HSE06 gives TaCu2Al (110) in P4mm (4.0-Å-thick slab) a calculated band-gap energy of 0.00 eV. vdW-DF2 predicts that Al16P10SiAs5 in Cc (large pair separation) has a calculated maximum gap around the Fermi energy of 1.683 eV and a calculated HOMO-LUMO gap of 0.000 eV. LDA predicts that a H_i^0 center in Mg2Ag3In in Cmmm (36-site supercell) has a DOS near E_F (about ±0.4 eV) of 0.222 states/eV per atom. SevenNet-0 (machine-learned potential) gives MgZrRh (001) in Pnma (12.2-Å-thick slab) a surface energy of 1.73 J/m^2. r2SCAN gives a Pt_W center in Ba2WO5 in Pnma (1-in-4 replacement) an a-axis lattice constant of 7.408 Å, a b-axis length of 5.735 Å, a lattice parameter c of 11.54 Å, an average bond length at the dopant site (6 nearest neighbors) of 1.962 Å and a relative change in mean atomic volume of -0.187 %. HSE12s predicts that VSn2Se6 in R-3 (remark: not the ground state; doubtful) has a calculated band-gap energy of 0.00 eV. r2SCAN predicts that ordered In0.5Ga0.5As (11-20) in R-3m (3.9-Å-thick slab) has a mean nearest-neighbour distance of 2.472 Å, a film thickness (nucleus to nucleus) of 2.286 Å and a minimum atomic pair distance r_min of 2.421 Å. PBEsol predicts that a H_i^0 center in Co5Pt7 in Cm (36-site supercell) has a DOS near E_F (about ±0.4 eV) of 1.080 states/eV per atom, a spin polarization ratio near the Fermi energy of -40.21 %, a net spin magnetic moment per cell of 32.9 Bohr magnetons and a highest spin moment of any atom of 1.896 Bohr magnetons. r2SCAN+D3(BJ) gives Sc4Zn3Si (10-10) in R-3m (6.7-Å-thick slab) a workfunction of 3.56 eV. PBEsol predicts that a Ge_Ti center (site 2 of 5) in HfTi5N4O6 in Cm (1-in-15 replacement) has a substitution energy E_sub of 4.61 eV. r2SCAN predicts that a Bi_Ca^0 center in Ca2GaBi4 in I4/mmm (28-site supercell) has a mean outward NN displacement Δr around the defect of -0.011 Å and a maximum host-atom displacement of 0.032 Å. r2SCAN gives CsInBiH in P3m1 a heat of formation of -0.36 eV atom⁻¹. When Cu2CdGeSe4 (I-42m) is measured, the band gap is 1.2 eV (tetragonal stannite, single crystal, 300 K, optical absorption). HSE06 gives stannite Cu2CdGeSe4 a calculated maximum gap around the Fermi energy of 0.850 eV and a calculated HOMO-LUMO gap of 0.850 eV. LDA gives a Pb_i^0 center in Mg4PbP2As2 in P4/mmm (36-atom cell, chemical potentials of the pure elements) (remark: doubtful: it includes the strain energy of another functional's geometry) a ΔE_f of 1.83 eV. BEEF-vdW predicts that Ba3Mn2WO9 in P-3m1 has a highest spin moment of any atom of 3.686 Bohr magnetons. mTASK predicts that BaSbAs2 in C2/m has a DOS near E_F (about ±0.4 eV) of 0.034 states/eV per atom. When bulk AgSbS2 (miargyrite, monoclinic, Cc) is measured, the band gap is 1.72 eV (powder, diffuse reflectance spectroscopy). r2SCAN gives AgSbS2 (001) in P2/c (5.4-Å-thick slab) a calculated lowest direct band-gap energy E_dir of 1.255 eV. HSE06 predicts that Pb4SnSSe4 in C2/m has a minimum atomic pair distance r_min of 3.004 Å. r2SCAN predicts that Sc4IrCu2In (11-20) in R-3m (11.6-Å-thick slab) has a workfunction of 3.67 eV. HSE06 gives a N_O center (5-fold site) in NaLiCO3 in P-62m (1-in-18 replacement) a substitution energy E_sub of 4.51 eV. r2SCAN+rVV10 gives V4MoMn5 in P4/mmm a DOS near E_F (about ±0.2 eV) of 0.438 states/eV per atom. OFR2 predicts that a V_Pd^0 center (site 4 of 5) in ScPd14Zn in P4/mmm (32-atom cell, chemical potentials of the pure elements) (remark: doubtful: it includes the strain energy of another functional's geometry) has a ΔE_f of 1.35 eV. BLYP gives a (101) surface slab of BaRu2As2 (roughly 8 angstroms thick, using the ordered phase's crystallographic axes, outermost arsenic atoms replaced by bismuth) a DOS near E_F (about ±0.2 eV) of 0.925 states/eV per atom. SOGGA predicts that SrAgCu2Sb2 (10-10) in P-3m1 (7.6-Å-thick slab) has a workfunction of 4.50 eV.